According to PET-OMat-S (machine-learned potential), CoNiPAs (space group Pmm2) (at 4 GPa) has an atomic volume of 12.8 A^3/atom. In experiments on ZnTe (F-43m) at ambient pressure, the static permittivity is 10.1. According to GGA-PBE, zinc telluride (ZnTe) (space group F-43m) (at 4 GPa) has a static dielectric constant ε_0 of 10.9. Experiment gives AlGa2N3 (alloy, P63mc) a band gap of 4.09 eV (film, photoluminescence peak). According to r²SCAN, AlGa2N3 (space group P-3m1) has a computed smallest direct gap of 3.238 eV. According to PBE+D3, Li3Ga (space group Fm-3m) has an atomic volume of 15.1 A^3/atom.